Computed values

Formula & Symmetry & Case & lab value & Method & Remark & Result \\
\hline
GdAlH6 & R-3m & - & - & DFT (PBEsol) & - & total magnetic moment per atom 0.88 μB/atom \\
Hf2Ga3 & Cmcm & - & Hf2Ga3 (Fdd2): volume 17.53 Å³/atom (diffraction) & PET-OMat-S (machine-learned potential) & - & average volume per atom 17.9 Å3/atom \\
Sn2WS4Se2 & P-1 & P-1 order & - & r2SCAN+rVV10 & - & E_form -0.54 eV atom⁻¹ \\
ordered In0.4Ga0.6As & Imm2 & +3% biaxial strain in the (001) plane & - & LAK & - & E_strain 13.90 meV/atom; avg. in-plane stress (+ = tension) 2.728 GPa \\
Hg2Zn3MgTe6 & C2 & - & - & HSE06 hybrid DFT & - & computed minimum direct band gap 1.481 eV \\
Al2PtCo3Ir2 & Pmmm & -1% biaxial strain in the (001) plane & - & HSE06 hybrid DFT & - & computed bandgap energy 0.00 eV \\
Co (cobalt metal) & Fm-3m & spins tetrahedral & Co (cubic close-packed (fcc), nanocrystalline, Fm-3m): ordered moment 1.8 μB (film, 21.6 nm, for Co, 300 K, SQUID magnetometry) & WC & - & density of states within about 0.4 eV of the Fermi energy 2.330 states/eV per atom; maximum local spin moment 0.001 Bohr magnetons; energy relative to the state initialized with parallel spins 139.2 meV per Co atom \\
TiZr6Bi & P-3 & - & - & r2SCAN meta-GGA & - & density of states within about 0.4 eV of the Fermi energy 1.286 states/eV per atom; ΔE relative to the Pm-3 configuration -0.682 meV/atom \\
C3H9ISn & P2_1/m & at 3 GPa & - & rVV10 & - & lowest q = 0 optical phonon frequency ν_opt (minus sign if imaginary) -148.5 cm^-1 \\
MoOCl4 (molybdenum(VI) tetrachloride oxide) & I4 & - & - & rev-vdW-DF2 & - & computed bandgap energy 1.25 eV \\
InAl3P4 & Amm2 & +2% biaxial strain in the (100) plane, other dimensions held & - & DFT (PBEsol) & - & static dielectric constant 11.6 \\
KCd2Hg2Sb3 & R-3m & - & - & PET-MAD-S 1.6 (machine-learned potential) & - & B_0 26 GPa \\
NbTa2Ti3Ge4 & Amm2 & +2% biaxial strain in the (001) plane & - & r2SCAN meta-GGA & - & average volume per atom 16.6 Å3/atom \\
Al2Co3Zr & P4/mmm & - & - & r2SCAN meta-GGA & - & E_form -0.37 eV atom⁻¹ \\
Ni3Fe2Mn5 & P4/mmm & - & - & optB88-vdW & - & total magnetic moment per atom 1.89 μB/atom \\
Zn2CdS3 & P3m1 & - & - & MACE-MPA-0 (machine-learned potential) & - & single-crystal elastic constant C44 17.74 GPa; Hill-averaged Poisson ratio 0.334; aggregate compressional wave velocity V_P 4.649 km/s; aggregate shear-wave velocity V_S 2.324 km/s; θ_D from the mean sound velocity 276.5 K \\
SnCd2GeAs4 & Ama2 & - & - & DFT (PBEsol) & - & E_form -0.01 eV atom⁻¹ \\
BiIn2NiPd & P3m1 & - & - & vdW-DF3-opt1 & - & density of states within about 0.2 eV of the Fermi energy 0.515 states/eV per atom \\
Ni4YSi6 & I-42m & - & - & MS0 & - & E_form -0.28 eV atom⁻¹ \\
Al6CrTa & P4/mmm & - & - & PET-OMat-S (machine-learned potential) & - & E_form -0.23 eV atom⁻¹ \\
NiMnCsCl6 & P312 & - & - & MACE-MPA-0 (machine-learned potential) & - & average volume per atom 31.0 Å3/atom \\
half-Heusler BiNiY & F-43m & -1% biaxial strain in the (001) plane & - & optB88-vdW & without LO-TO splitting & highest optical phonon frequency at Γ 184 cm^-1 \\
SO2 & Aea2 & +1.6% uniaxial strain along [100], other dimensions held & - & rev-vdW-DF2 & - & computed minimum direct band gap 3.217 eV \\
GaP (gallium(III) phosphide) & R-3m & +3% shear strain between [11-20] and [1-100] & - & DFT (PBEsol) & - & lowest q = 0 optical phonon frequency ν_opt (minus sign if imaginary) 69.63 cm^-1 \\
HfSn3S4Se2Te2 & Cm & -2.4% biaxial strain in the (001) plane & - & EV93 & - & density of states within about 0.4 eV of the Fermi energy 0.202 states/eV per atom \\
Y6Al2O & Fm-3m & - & - & DFT-LDA & - & computed bandgap energy 0.00 eV \\
Co4CuV5 & P4/mmm & - & - & DFT (PBEsol) & - & computed bandgap energy 0.00 eV \\
Zn3FeLu4 & P4/mmm & on the lattice of Sc4FeZn3 & - & DFT-LDA & - & density of states within about 0.2 eV of the Fermi energy 0.783 states/eV per atom \\
LiLaS2 & R-3m & - & - & DFT (PBEsol) & - & direction-averaged hole mass m_h (harmonic mean) 1.059 m0; G_Hill 22.43 GPa; Young's modulus (Voigt–Reuss–Hill average) 57.69 GPa; single-crystal elastic constant C11 95.59 GPa; single-crystal elastic constant C12 36.03 GPa \\
Pt3Ag2Cu2 & C2/m & - & - & SOGGA & doubtful: it includes the strain energy of another functional's geometry & E_form -0.02 eV atom⁻¹ \\
YCsRb2F6 & Fm-3m & - & - & BEEF-vdW & - & R(589 nm) 3.488 %; refractive index n (λ = 589 nm) 1.459; imaginary part of the refractive index at 589 nm 0.000; refractive index n (λ = 193 nm) 1.634; imaginary part of the refractive index at 193 nm 0.089 \\
W5Ta & C2/m & - & - & HSE06 hybrid DFT & - & average volume per atom 16.1 Å3/atom \\